First-principles data

Within DFT-PBE, a sheet of Ga3Te2Se (+4.5% biaxial strain in its plane) is found to have an avg. NN distance r_NN of 2.576 Å, a distance between the outermost atomic planes of 5.099 Å, a shortest Se–neighbor distance in the first coordination shell of 2.509 Å and a distance from Se to its farthest first-shell neighbor of 2.611 Å. Within SCAN, ordered Sn0.2Si0.8C (space group R3m) is found to have a calculated direct band gap of 2.377 eV. Within GW (G0W0@PBE), cubic CaTiO3 (space group Pm-3m) is found to have a calculated energy band gap of 3.3 eV. In the lab, CaTiO3 (Pnma) shows a band gap of 3.62 eV. Within DFT-PBEsol, CuZr2 (space group C2/m) ((010)-plane biaxial strain: -2.4%) is found to have a N(E) within ~0.2 eV of E_F of 1.012 states/eV per atom, a strain energy of 11.30 meV atom⁻¹ and a ⟨σ_∥⟩ (tension positive) of -3.971 GPa. A sheet of PbSe (+1% uniaxial strain in its plane, at right angles to a shortest lattice vector) was studied in DFT-PBEsol, where its m_h* (harmonic average over directions) equals 0.117 mₑ, its strain energy equals 0.483 meV atom⁻¹ and its 2D uniaxial stress σ (positive in tension) equals 0.344 N/m. ordered Mg0.5Zn0.5O (space group P4/mmm) (+2% uniaxial strain parallel to [100]) was studied in PET-OMAD-S (machine-learned potential), where its strain energy equals 3.068 meV atom⁻¹ and its applied uniaxial stress (σ > 0 for tension) equals 4.953 GPa. MgSnPbBr6 (space group P312) was studied in DFT-PBEsol (remark: without LO-TO splitting), where its highest optical phonon frequency at Γ equals 201 cm^-1. Within DFT-PBE, ordered Ta0.5Nb0.5Co2 (space group P-6m2) is found to have a unit-cell edge length a of 4.767 Å, a lattice parameter c of 7.729 Å, a ρ of 11.13 g/cc, an avg. NN distance r_NN of 2.501 Å, a shortest Ta–neighbor distance in the first coordination shell of 2.780 Å and a distance from Ta to its farthest first-shell neighbor of 2.926 Å. K4SnS4 (space group P-43m) was studied in DFT-PBEsol, where its static dielectric constant κ equals 9. TaW4 (space group C2/m) was studied in PET-OMat-S (machine-learned potential), where its frequency of the lowest Γ-point optical mode (negative values denote imaginary frequencies) equals 129.2 cm^-1. BaSrNb2O6 (space group Fm-3m) ((001)-plane biaxial strain: -1.5%) was studied in DFT-PBE, where its N(E) within ~0.2 eV of E_F equals 0.242 states/eV per atom, its strain energy equals 7.917 meV atom⁻¹ and its ⟨σ_∥⟩ (tension positive) equals -6.133 GPa. Within GFN1-xTB (tight binding), ordered Ge0.4Si0.6 (space group R3m) ((0001)-plane biaxial strain: +1.2%) is found to have a V/N of 23 A^3/atom. ZrSi5N8 (space group R-3m) was studied in DFT-PBE (remark: without LO-TO splitting), where its highest optical phonon frequency at Γ equals 912 cm^-1. ordered Sn0.5Ge0.5O (space group Pmn2_1) was studied in rev-vdW-DF2, where its V/N equals 18 A^3/atom. Within SevenNet-0 (machine-learned potential), CrFe3Ge8 (space group C222) (remark: doubtful: it relaxed to a cell whose proportions differ from the given one's by over 8%; without LO-TO splitting) is found to have a highest optical phonon frequency at Γ of 228 cm^-1. Within DFT-PBEsol, wurtzite LiI ((0001)-plane biaxial strain: -1.5%) (remark: without LO-TO splitting) is found to have a highest optical phonon frequency at Γ of 320 cm^-1. In experiments on LiI (Fm-3m), the highest zone-centre phonon is 144 cm⁻¹ (film, far-infrared transmission). ordered Zr0.75Ti0.25O2 (space group R-3m) was studied in SevenNet-0 (machine-learned potential), where its V/N equals 11 A^3/atom. Within PET-MAD-S 1.6 (machine-learned potential), CuSbF4 (space group Cmmm) is found to have a formation energy of -1.8 eV per atom. Within DFT-HSE06, InAlPSb (space group Pmm2) (+0.75% biaxial strain in the (010) plane) is found to have a calculated energy band gap of 0.8 eV. Within r²SCAN+D3(BJ), SnPtS2Se2 (space group Pm) is found to have a V/N of 22 A^3/atom. Within SevenNet-l3i5+D3(BJ) (machine-learned potential), NaLiAl2O4 (space group C2/m) is found to have a B_0 of 146 GPa. Within revPBE, CoNiSi4 (space group P4/mmm) ((001)-plane biaxial strain: -2.4%) is found to have a calculated energy band gap of 0.0 eV. NbMo (space group Cmmm) was studied in DFT-r2SCAN, where its ρ equals 9.408 g/cc, its avg. NN distance r_NN equals 2.766 Å, its unit-cell edge length a equals 3.217 Å, its b-axis lattice constant equals 4.605 Å, its lattice parameter c equals 4.501 Å and its average Nb-site bond length (14 nearest neighbors) equals 2.972 Å. Within PET-MAD-S 1.6+D3(BJ) (machine-learned potential), Hg2SeTe (space group R3m) is found to have a frequency of the lowest Γ-point optical mode (negative values denote imaginary frequencies) of 19.27 cm^-1. Pb2MgSeTe2 (space group I4mm) was studied in PET-OMat-S (machine-learned potential) (remark: without LO-TO splitting), where its highest optical phonon frequency at Γ equals 198 cm^-1. Cd2SeTe (space group P-4m2) (+3% biaxial strain in the (001) plane) was studied in WC, where its calculated direct band gap equals 0.291 eV. HfSi5N8 (space group Pm) was studied in DFT-PBE, where its calculated energy band gap equals 2.9 eV. ordered Sn0.25Ge0.625Si0.125 (space group P3m1) was studied in GFN1-xTB (tight binding), where its V/N equals 26 A^3/atom. Ti3AlN (space group Pm-3m) (+1.5% biaxial strain in the (001) plane) was studied in DFT-PBEsol, where its ρ equals 4.416 g/cc, its avg. NN distance r_NN equals 2.214 Å, its shortest N–neighbor distance in the first coordination shell equals 2.013 Å, its distance from N to its farthest first-shell neighbor equals 2.076 Å and its out-of-plane strain normal to (001) equals -1.622 %. Ti2IrPtSi4 (space group Pm) ((100)-plane biaxial strain: -1.5%) was studied in DFT (LDA), where its N(E) within ~0.2 eV of E_F equals 0.399 states/eV per atom, its strain energy equals 6.385 meV atom⁻¹ and its ⟨σ_∥⟩ (tension positive) equals -4.975 GPa. Ba2AsTaO6 (space group Fm-3m) was studied in DFT (LDA), where its arithmetic mean of the Voigt and Reuss shear moduli equals 82.37 GPa, its polycrystalline Young's modulus (Hill) equals 211.8 GPa, its stiffness matrix element C11 equals 282.5 GPa, its stiffness matrix element C12 equals 106.1 GPa and its stiffness matrix element C44 equals 78.69 GPa. 2H-WSSe (1 GPa) was studied in r²SCAN+D3(BJ), where its V/N equals 19 A^3/atom.